DFT results

formula, symmetry, case, theory, remark, result, measured
delta-WC, -, +1.5% biaxial strain in the (11-20) plane, OFR2, -, mean atomic volume 10.7 A^3/atom, unstrained WC (P-6m2): volume = 10.38 Å³/atom (diffraction)
BeCdGe₂Bi₄, #82, -, SG4, -, mean atomic volume 30.7 A^3/atom, -
In3Al2P5, I-4m2, +2% biaxial strain in the (001) plane, DFT-PBEsol, -, computed energy gap 1.16 eV, "In3Al2P5 (alloy, P63mc): band gap = 2.23 eV (nanostructure, 300 K, photoluminescence)"
orthorhombic Sb₂Se₃, -, "-3% biaxial strain in the (010) plane, other dimensions held", r2SCAN+D3(BJ), -, computed smallest direct gap 1.052 eV, unstrained Sb2Se3 (Pnma): smallest direct gap = 1.22 eV
BeAg₂GeS₄, #121, on the lattice of BeAg2SnS4, DFT-HSE06, -, average nearest-neighbor distance 2.312 Å; mean distance d_avg of the 4 nearest atoms from the Ge site 2.272 Å, -
ordered Mg₀.₇₅Zn₀.₂₅Te, #215, -, MS1, -, mean atomic volume 32.7 A^3/atom, -
Co₂HfSi₂, #139, -3% biaxial strain in the (100) plane, PET-MAD-S 1.6 (machine-learned potential), -, energy relative to the unstrained structure 26.50 meV per atom; mean in-plane stress σ_∥ (positive = tensile) -11.41 GPa, -
GaS, #160, +3% biaxial strain in the (0001) plane, HSE06+D3(BJ), -, computed smallest direct gap 1.979 eV, "unstrained GaS (P63/mmc): smallest direct gap = 2.8 eV (298 K, approximate one-photon absorption edge)"
α-ThSi2-type LaGe₂, -, +0.5% uniaxial strain along [001], DFT-PBEsol, -, mean atomic volume 23.3 A^3/atom, -
Sr₂Cr₃As₂O₂, #119, -, PBEsol+SOC, -, magnetic moment per atom 0.36 μ_B/atom, -
VOCl, #12, -, PBEsol+DMFT, -, largest local d moment surviving at long times in the paramagnet 1.971 μ_B; maximum short-time (τ = 0) d-shell moment 2.184 μ_B, -
NbCoPdSi₂, #119, -, WC, -, mean density of states in a window of roughly ±0.2 eV centred on E_F 0.679 states/eV per atom; DOS spin polarization near E_F 20.05 %; maximum atom-resolved spin moment 0.307 μ_B, -
BaAu2GaGe, I-4m2, -1.5% biaxial strain in the (110) plane, DFT-r2SCAN, -, mean density of states in a window of roughly ±0.2 eV centred on E_F 0.432 states/eV per atom; energy relative to the unstrained structure 2.096 meV per atom; mean in-plane stress σ_∥ (positive = tensile) -0.969 GPa, -
Al₂SnTe, #122, -, DFT-PBEsol, -, mean atomic volume 30.0 A^3/atom, -
baddeleyite-type TiO₂, #14, -, GW (G0W0@PBE), -, computed smallest direct gap 3.711 eV, "TiO2 (anatase, I41/amd): smallest direct gap = 3.98 eV (experiment quoted from earlier work)"
TiGeO₄, #119, "-3.6% biaxial strain in the (110) plane, other dimensions held", DFT-r2SCAN, without LO-TO splitting, top zone-centre optical mode 849 cm-1, -
ordered Sc₀.₆Al₀.₄N, #166, +2% biaxial strain in the (0001) plane, CHGNet 0.3.0+D3(BJ) (machine-learned potential), -, energy relative to the unstrained structure 8.147 meV per atom; mean in-plane stress σ_∥ (positive = tensile) 6.360 GPa, -
TiMo3CN3, Pm-3m, on the lattice of TiNb3CN3, DFT-HSE06, -, computed energy gap 0.00 eV, -
ZrTi₂Ru, #99, -, r2SCAN+SOC, -, mean atomic volume 17.3 A^3/atom, -
HfSn4S10, C2/m, -, r2SCAN+rVV10, -, mean atomic volume 23.0 A^3/atom, -
Mg₂ZrCu, #123, -, DFT-r2SCAN, -, resistivity–mean free path product in the basal plane 8.036 10⁻¹⁶ Ω m²; c-axis resistivity scaling figure of merit (ρ_0λ) 14.09 10⁻¹⁶ Ω m², -
Cu₃Pt, #139, -, DFT-HSE06, -, mean atomic volume 12.8 A^3/atom, -
ZrTi₂Ni₃Si₃, #156, +1.5% biaxial strain in the (0001) plane, QSGW, -, computed smallest direct gap 1.369 eV, -
IrNiCu, #107, at 7.5 GPa, DFT-r2SCAN, -, mean density of states in a window of roughly ±0.2 eV centred on E_F 1.193 states/eV per atom; average electron speed at the Fermi level 2.829 10⁵ m/s, -